crystal, space group, system, method, remark, electron affinity [eV], experiment
GaAl2P2As(11-20) surface, P3m1, 3.9 Å thick, HSE06@PBE, -, 3.46, -
Ga2AlAs3, P3m1, "(11-20) surface, 10.0 Å film", WC, -, 4.19, -
3R-moly disulfide, -, "ultrathin sheet, N = 3 layers", r2SCAN+D3(BJ), doubtful, 4.34, MoS2 (P63/mmc): electron affinity = 4 eV
In3GaSe3S, Cm, "sheet, 2 layers", HSE06@PBE, -, 4.32, -
Sc3AlN4(010) surface, C2/m, 6.2 Å thick, HSE03, "doubtful: the cells may differ in a second way, such as a distortion that only some of them made, so their differences needn't come from the stated change", 1.96, -
In3Al2GaSe6, -, ultrathin sheet, revTPSS, doubtful, 3.83, -
TiO2, Pnma, "(010) surface, 3.7 Å film", RPBE+U, -, 3.40, "TiO2 (rutile, P42/mnm): electron affinity = 3.9 eV (approximate)"
HgZnSeTe(11-20) surface, P3m1, 6.4 Å thick, r2SCAN+D4, -, 3.80, -
Sb4Se3Te3, -, "Te-site S (S_Te) (site 3 of 3) in a sheet, 1 in every 6 substituted", DFT-LDA, -, 4.80, -
Sn3SiS8, -, "neutral Si-on-Sn antisite defect (Si_Sn) (site 1 of 2) in a sheet, 24-atom supercell", HSE06@PBE, -, 5.12, -
yttrium monoaluminate(11-20) surface, R-3c, 7.9 Å thick, HSE06@PBE, -, 2.08, -
2H-WTe2, P63/mmc, "sheet, 2 layers", rev-vdW-DF2, -, 3.84, -
Cd3ZnO4, C2/m, "(010) surface, 4.9 Å film", PBE+D3, -, 4.84, -
RbSn3(0001) surface, P6_3/mmc, 5.4 Å thick, vdW-DF-cx, -, 2.68, -
indium(II) selenide, R3m, "ultrathin sheet, N = 2 layers", DFT-LDA, -, 4.74, "InSe (layered, R3m): electron affinity = 4.45 eV (few layers)"
γ-YPS(010) surface, -, 10.8 Å thick, GGA-PBEsol, -, 2.31, -